Computed values

When LaLiAs (space group P6_3/mmc) is calculated with r²SCAN, the atomic volume is 22.4 Å^3/atom.
We ran r²SCAN on Al2Mn2MoSi4 (space group C222) and found that its volumetric mass density is 5.49 g/cm3 and its E_coh is 4.47 eV atom⁻¹.
We ran HSE on AlTl2KF6 (space group Fm-3m) and found that its calculated energy band gap is 5.86 eV.
When Au3Li2Cs3S4 (space group P2/m) is calculated with r2SCAN+rVV10, the atomic volume is 28.3 Å^3/atom.
We ran r2SCAN+rVV10 on SrMn2N2 (space group P-3m1) and found that its formation enthalpy is -0.70 eV atom⁻¹.
We ran HSE on ZrGeTe4 (space group Cmc2_1) and found that its calculated smallest direct band-gap energy Eg,dir is 0.86 eV.
When SnGeTe2 (space group R3m) is calculated with r2SCAN+rVV10, the magnetic moment per atom is 0.00 Bohr magnetons per atom.
We ran r2SCAN+rVV10 on WOCl2 (space group C2/m) (no spin) and found that its volumetric mass density is 5.94 g/cm3, its E_coh is 4.99 eV atom⁻¹ and its electronic density of states at the Fermi level N(EF) is 0.256 per eV per atom. In experiments on WOCl2 (monoclinic), the density is 5.92 g/cm³.
We ran r2SCAN+rVV10 on PbRbCsI6 (space group F-43m) and found that its magnetic moment per atom is 0.00 Bohr magnetons per atom.
When FeCa2O3Cl (space group P4/nmm) is calculated with r2SCAN+U, the formation enthalpy is -2.63 eV atom⁻¹.
When BiNaS2 (space group I4_1/amd) is calculated with evGW0 from r2SCAN, the smallest direct gap from eigenvalue self-consistent GW0 is 1.46 eV. Experimentally, BiNaS2 (alloy, Fm-3m) has a band gap of 1.4 eV (nanostructure, optical absorption).
When MnThSbN (space group P4/nmm) is calculated with r2SCAN+rVV10, at 300 K with vibrations, the vibrationally corrected r²SCAN volume at 300 K is 21.16 Å^3/atom.
We ran r²SCAN on VNiS2 (space group P-3m1) (non-spin-polarized) and found that its atomic volume is 13.3 Å^3/atom.
When InMgF3 (space group Pm-3m) is calculated with r2SCAN+rVV10, the formation enthalpy is -2.99 eV atom⁻¹.
When cubic PdCs2Br6 is calculated with HSE, the calculated energy band gap is 1.64 eV. In experiments on it, the band gap is 1.6 eV (indirect).
We ran r²SCAN on NiY (space group Pm-3m) and found that its volumetric mass density is 6.41 g/cm3, its E_coh is 4.70 eV atom⁻¹ and its electronic density of states at the Fermi level N(EF) is 0.65 per eV per atom.
We ran r2SCAN+rVV10 on OsMn2K4As4 (space group I-42m) and found that its magnetic moment per atom is 0.00 Bohr magnetons per atom.
We ran GGA-PBE on Ce2C3 (space group I-43d) and found that its formation enthalpy is -0.25 eV atom⁻¹. Measurements on it find a formation enthalpy of -176.6 kJ/mol (cubic, 298 K).
We ran r²SCAN on SrSiN2 (space group I-42d) and found that its volumetric mass density is 4.54 g/cm3, its energy relative to competing phases is 58 meV/atom and its E_coh is 5.34 eV atom⁻¹.
When NpGeO4 (space group I41/amd) is calculated with GGA-PBE, the volumetric mass density is 7.45 g/cm3, the energy relative to competing phases is 55 meV/atom and the E_coh is 5.86 eV atom⁻¹.
We ran r2SCAN+D4 on C4H2NBr2 (space group P-1) (no spin) and found that its atomic volume is 16.4 Å^3/atom.
We ran HSE on MgNa2Se2 (space group Ibam) and found that its calculated smallest direct band-gap energy Eg,dir is 3.07 eV, its volumetric mass density is 2.96 g/cm3 and its energy relative to competing phases is 4 meV/atom.
When BiTlO2 (space group I-4) is calculated with GGA-PBEsol, the volumetric mass density is 7.83 g/cm3.
When Pt3CaO6 (space group Cmmm) is calculated with GGA-PBEsol, the thermal pressure coefficient at 300 K (PBEsol) is 3.31 MPa/K.